Co₂CuGe₃ (#62); PET-MAD, harmonic, on a structure that the potential relaxed and DFT didn't; frequency of the softest zone-centre optic mode with a machine-learning interatomic potential (negative when imaginary): 77 1/cm; highest zone-centre mode wavenumber from an ML force field neglecting LO/TO splitting: 318 1/cm; minimum phonon frequency over cell-doubling q-points with a machine-learned interatomic potential (negative values denote imaginary frequencies): 46 1/cm; most negative phonon frequency (MLIP, 0 if no imaginary modes): 0 1/cm; MLIP maximum phonon frequency: 318 1/cm; ⟨ω_ph⟩ (ML potential): 187 1/cm
NiTi₂V₂N₃ (#11); DFT (r2SCAN); density: 6.18 g/cm³; decomposition energy (negative if stable): 40 meV/atom; cohesive energy: 6.07 eV per atom; density of states at the Fermi energy: 0.47 per eV per atom
KTaO3 (Pm-3m), (310) surface; DFT-PBEsol; E_surf: 1.06 J m-2
CrAg (#129); DFT (r2SCAN); ΔE_f: 0.03 eV per atom
Sr₄CoPd₃ (#38); DFT (r2SCAN); B_0: 38 GPa
CuWNO₆ (#2); r2SCAN+rVV10; max. atomic moment: 0.68 μ_B; saturation magnetization: 0.00 T; energy by which FM order is favored over the best competing order: -13 meV per magnetic atom
Cu₂CoSe₃ (#147); r2SCAN+rVV10; density: 6.72 g/cm³; decomposition energy (negative if stable): 44 meV/atom; cohesive energy: 3.81 eV per atom; density of states at the Fermi energy: 0.36 per eV per atom
CoNiGaAs (#31); DFT (r2SCAN); B_0: 144 GPa
HoRuB₂ (#62), (210) surface plane; DFT (r2SCAN); E_surf: 2.18 J m-2
MgW2CoP4 (R3m); r2SCAN+rVV10; V/N: 15.2 Å^3/atom
NbWMn₄ (#186); DFT (r2SCAN); net magnetization: 0.00 μB/atom
BiNbO₄ (#4); DFT (r2SCAN); V/N: 18.9 Å^3/atom; vs experiment: BiNbO4 (P-1): volume 13.55 Å³/atom (diffraction)
Zr₃MoN₅ (#11); hybrid DFT (HSE06); ΔE_f: -1.38 eV per atom
Li₂Sc₃P₃S (#160), (0001) surface plane; DFT (r2SCAN); E_surf: 0.45 J m-2
Hf₆Si (#140), NM calculation; DFT (r2SCAN); ΔE_f: -0.25 eV per atom
SrTiO₂ (#51); r2SCAN+U; density: 4.57 g/cm³; decomposition energy (negative if stable): 192 meV/atom; density of states at the Fermi energy: 0.04 per eV per atom